Calculated properties

r2SCAN run on cubic CoCr₂Ge [F4̄3m] finished: net spin moment = 0.26 μB per atom
r2SCAN run on orthorhombic CoCrZr [Amm2] finished: net spin moment = 0.76 μB per atom
r²SCAN+U run on cubic FeO₆OsSr₂ [Fm3̄m] finished: net spin moment = 0.00 μB per atom
r2SCAN run on tetragonal AgMo₂O₈Yb [I4̄] finished: net spin moment = 0.08 μB per atom
r2SCAN run on cubic Gd₂MgTl [Fm3̄m] finished: net spin moment = 0.00 μB per atom
r2SCAN run on cubic CaCo₄Y [F4̄3m] finished: net spin moment = 0.82 μB per atom
r2SCAN run on hexagonal Co₃Mn [P6̄m2] finished: net spin moment = 2.21 μB per atom; vs measured: Co0.75Mn0.25 (alloy, Fm-3m): saturation moment per atom 0.5 μB (magnetisation)
r2SCAN run on tetragonal CoInNNi₂ [P4/mmm] finished: net spin moment = 0.26 μB per atom
r2SCAN run on trigonal AlCoFe₇Nb₃ [P3m1] finished: net spin moment = 1.37 μB per atom
r²SCAN+U run on monoclinic CaCrF₅ [C2/c] finished: net spin moment = 0.00 μB per atom
r²SCAN+rVV10 run on hexagonal Ba₂Bi₃Sr₃ [P6₃/mcm] finished: net spin moment = 0.11 μB per atom
r2SCAN run on monoclinic C₂LiO₆Yb [C2/c] finished: net spin moment = 0.00 μB per atom
r2SCAN run on tetragonal InMnPt₆ [P4/mmm] finished: net spin moment = 0.59 μB per atom
r²SCAN+U run on LiNpClF4 [C2/m] finished: net spin moment = 0.43 μB per atom
r2SCAN run on monoclinic Cr₂Na₃S₆Y [C2/m] finished: net spin moment = 0.00 μB per atom
r²SCAN+rVV10 run on Bi2CuMnSe5 [Cmc21] finished: net spin moment = 0.44 μB per atom
r2SCAN run on orthorhombic B₆CeNi₁₂ [Cmc2₁] finished: net spin moment = 0.00 μB per atom
r2SCAN run on tetragonal CrNb₂Pt₉ [P4/mmm] finished: net spin moment = 0.35 μB per atom
r2SCAN run on tetragonal FeGeLaN [P4/nmm] finished: net spin moment = 0.55 μB per atom
r²SCAN+U run on NaSr3FeO6 [R-3c] finished: net spin moment = 0.00 μB per atom
r²SCAN+rVV10 run on rhombohedral CeTe₂Tl [R3̄m] finished: net spin moment = 0.00 μB per atom
r²SCAN+rVV10 run on La3CoBi [I4/mcm] finished: net spin moment = 0.00 μB per atom
r²SCAN+U run on La2CuIrO6 [C2/m] finished: net spin moment = 0.00 μB per atom
r²SCAN+rVV10 run on monoclinic Ce₂Cs₃S₆Th [C2/m] finished: net spin moment = 0.00 μB per atom
r2SCAN run on triclinic CoMg₂Y [P1̄] finished: net spin moment = 0.00 μB per atom
r²SCAN+U run on monoclinic CsF₆LiMo [C2] finished: net spin moment = 0.22 μB per atom
r²SCAN+U run on monoclinic Cs₃F₉Na₂V [C2/m] finished: net spin moment = 0.07 μB per atom
r²SCAN+U run on triclinic Li₅Mn₆O₁₂ [P1] finished: net spin moment = 0.00 μB per atom
r2SCAN run on orthorhombic Am₂O₇Ti₂ [Cmc2₁] finished: net spin moment = 1.09 μB per atom
r²SCAN+U run on CoTaNbO6 [P42nm] finished: net spin moment = 0.00 μB per atom
r²SCAN+U+rVV10 run on monoclinic Co₃F₈Tl₂ [C2/m] finished: net spin moment = 0.69 μB per atom
r2SCAN run on monoclinic ordered Sr₀.₅Ca₁.₅CuO₃ [Cm] finished: net spin moment = 0.00 μB per atom